1. ScZr2N3, (10-10) slab, roughly 11 Å in thickness, a {211} face of the cubic parent, outermost nitrogen substituted with carbon: r2SCAN work function 3.90 eV
2. Ca2Au2Al, (100) slab, ≈15-Å-thick layer with the outermost Au substituted by Cu, indices in the ordered crystal's lattice basis: HSE06 computed band gap 0.00 eV
3. Ru4Ni (Immm), (001) surface plane, 13.1 Å thick film: r2SCAN surface energy 2.81 J/m2
4. Hf2CuGe2 (C2/m): HSE06 (remark: doubtful: it includes the strain energy of another functional's geometry) formation energy -0.60 eV/atom
5. Pt8Al, (100) slab, roughly 8 Å in thickness, a {110} face of the cubic parent, outermost platinum substituted with palladium: HSE06 computed band gap 0.00 eV
6. Ba3As (R-3m), (11-20) surface plane, 9.2 Å thick film: r2SCAN computed band gap 0.00 eV
7. SrMgHfPt2 (I-4m2), (100) surface plane, 8.7 Å thick film: PET-OMAD-S (machine-learned potential) surface energy 1.13 J/m2
8. HfSe4 (P4/mcc): PBEsol elastic Debye temperature 251.5 K
9. bismuth oxytelluride (I4/mmm), P dopant on a Te site, sublattice concentration 1/5: r2SCAN lattice constant a 3.978 Å, lattice constant c 13.06 Å, mean distance from the doped site to its 22 nearest neighbours 3.746 Å, change in volume per atom 1.538 %
10. SrRuTeO6 (P312), neutral Te interstitial, 27-atom cell: r2SCAN net spin moment of the cell 4 μB, largest spin moment on one atom 1.241 μB
11. W2MoAl3N6 (P3m1), neutral N vacancy (site 2 of 6), 48-atom cell: r2SCAN (remark: doubtful) net spin moment of the cell 2.932 μB
12. SrCuGe (P6_3/mmc): HSE06 computed band gap 0.00 eV
13. W9Sn2Pt16 (Immm), near configuration: r2SCAN density of states within about 0.4 eV of the Fermi level 0.515 states/eV per atom
14. W2S5O (I4/mmm): PET-OMAD-S (machine-learned potential) shear modulus (Hill average) 41.79 GPa, Young's modulus (Hill average) 112.0 GPa, highest zone-centre vibration of the computed cell 701.3 cm⁻¹, Poisson's ratio (Hill average) 0.340, longitudinal speed of sound in a polycrystal 5.878 km/s, transverse speed of sound in a polycrystal 2.895 km/s
15. Y8Ge5Te (I-4): PBEsol density of states within about 0.4 eV of the Fermi level 0.663 states/eV per atom
16. FeCoNi2 (P-3m1), neutral antisite Fe on the Co sublattice, 36-site supercell: r2SCAN mean outward shift of the defect site's first shell of neighbours 0.019 Å, largest shift of a host atom 0.033 Å
17. ZrNi2Ge3 (I4/mmm): SOGGA (remark: doubtful: it includes the strain energy of another functional's geometry) formation energy -0.60 eV/atom
18. NiVO4 (C2/m): PBEsol shortest distance between two atoms 1.642 Å
19. KTlTe5 (Cm), neutral Te interstitial, 28-atom cell: r2SCAN (remark: doubtful) density of states within about 0.4 eV of the Fermi level 0.223 states/eV per atom
20. Pb4Sn2S2Te3Se (Amm2): PBEsol volume 29.8 Å³/atom
21. ScHf5C6 (C2/m): PBEsol lowest optical phonon at the zone centre (negative if imaginary) 142.0 cm⁻¹
22. Zr2ZnSi (Amm2), (010) surface plane, 9.5 Å thick film: HSE06 computed band gap 0.00 eV
23. CaZn2Si2 (I4/mmm): vdW-DF3-opt2 (remark: doubtful: it includes the strain energy of another functional's geometry) formation energy -0.30 eV/atom
24. Pd3NiSi4 (Pm), neutral Pd vacancy (site 3 of 3), 32-atom cell: r2SCAN density of states within about 0.4 eV of the Fermi level 0.274 states/eV per atom
25. Ir5InGa4 (P4/mmm), (110) surface, 6.3 Å film: r2SCAN work function 4.94 eV
26. rutile germania (P4_2/mnm): mTASK computed widest gap near the Fermi level 3.460 eV, computed gap between filled and empty levels 3.460 eV; vs measured: band gap = 4.6 eV (rutile, single crystal, spectroscopic ellipsometry)
27. ScTaAl4 (F-43m), neutral Sc-on-Al antisite, 24-atom cell: HSE06 density of states within about 0.4 eV of the Fermi level 0.229 states/eV per atom
28. Sr3Sn5 (Cmcm), In dopant on a Sn site (11-fold site), sublattice concentration 1/20: TM (remark: doubtful: it includes the strain energy of another functional's geometry) substitution energy 0.40 eV
29. NiPt, (001) slab, with a thickness of about 8 Å: r2SCAN density of states within about 0.2 eV of the Fermi level 1.188 states/eV per atom, spin polarisation near the Fermi level -67.08 %, largest spin moment on one atom 0.958 μB
30. W2SnS4Se2 (P1): r²SCAN+rVV10 lattice constant a 3.330 Å, lattice constant b 6.569 Å, lattice constant c 9.100 Å
31. SrMgAl4 (P6/mmm), (10-10) surface plane, 4.0 Å thick film: PBEsol surface energy 1.08 J/m2
32. V2MoMn (P4/mmm): SOGGA density of states within about 0.4 eV of the Fermi level 0.637 states/eV per atom